[HSE06] CdHgSSe in R3m, (11-20) surface, 6.5 Å film: calculated smallest direct gap = 1.940 eV
[PBE+D3] Bi1 Sb1 Se1 Te2 in C2/m, no. 12, free-standing 2D crystal, 2-layer-thick film: calculated smallest direct gap = 0.569 eV
[PBEsol] zinc-blende SiGe, (110) surface plane, 21.5 Å layer with hydrogen surface passivation: calculated smallest direct gap = 0.692 eV
[r²SCAN] Au2 Ge1 K2 Se4 in Fddd, no. 70, (001) surface plane, film 11.8 angstroms in thickness: calculated smallest direct gap = 1.990 eV
[PBEsol] Ga1 In4 P3 Sb2 in R3m, no. 160, (112̄0) surface plane, film 6.4 angstroms in thickness: calculated smallest direct gap = 0.422 eV
[HSE06@PBE] F4 Ga1 Rb1, thin (100)-oriented layer, about 7 Å thick, orientation given in the ordered crystal's axes, with chlorine in place of the outermost fluorine: calculated smallest direct gap = 6.876 eV
[HSE06@PBE] aluminium oxide (Al₂O₃) in Pnnm, no. 58: calculated smallest direct gap = 5.138 eV [lab value: Al2O3 (α, R-3c): band gap 8.8 eV (direct)]
[PBEsol] Hf1 S4 Sn1 in Imma, no. 74, (110) surface plane, film 10.2 angstroms in thickness: calculated smallest direct gap = 1.139 eV
[PBE+D3(BJ)] Al1 In1 P1 Sb1 in R3m, no. 160, (112̄0) surface plane, film 6.5 angstroms in thickness: calculated smallest direct gap = 0.566 eV
[PBE+D3(BJ)] RbGeCl3 in P21/m: calculated smallest direct gap = 3.617 eV [lab value: optical gap 3.9 eV (powder, UV-visible absorption edge)]
[r2SCAN+D3(BJ)] silicon diphosphide (SiP₂) in Pbam, no. 55: calculated smallest direct gap = 0.840 eV [lab value: optical gap 1.89 eV (300 K, optical absorption)]
[HSE06@PBE] Hf1 S1 Se1 in C2/m, no. 12, free-standing 2D crystal, 5-layer-thick film: calculated smallest direct gap = 1.465 eV
[HSE06@PBE] Ge5 Si1 in I4̄m2, no. 119, (100) surface plane, 8.0 Å layer with hydrogen surface passivation: calculated smallest direct gap = 1.833 eV
[WC] Ba2 Mo1 O6 Zn1 in Fm3̄m, no. 225, (110) surface plane, film 8.7 angstroms in thickness: calculated smallest direct gap = 1.562 eV
[HSE06@PBE] Bi1 Li2 Nb1 O6 in R3̄, no. 148, (112̄0) surface plane, film 5.2 angstroms in thickness: calculated smallest direct gap = 2.729 eV
[PBE+D4] antimony(III) selenide (Sb₂Se₃) in Pnma, no. 62, free-standing 2D crystal, 2-layer-thick film: calculated smallest direct gap = 0.877 eV [lab value: bulk Sb2Se3 (orthorhombic, Pnma): smallest direct gap 1.17 eV (298 K)]